Sm2Ru5Ga9 (I4/mmm): theory against experiment

Volume
- calculated, DFT-r2SCAN: 16 Å³/atom
- experiment: 16.05 Å³/atom (293 K, diffraction)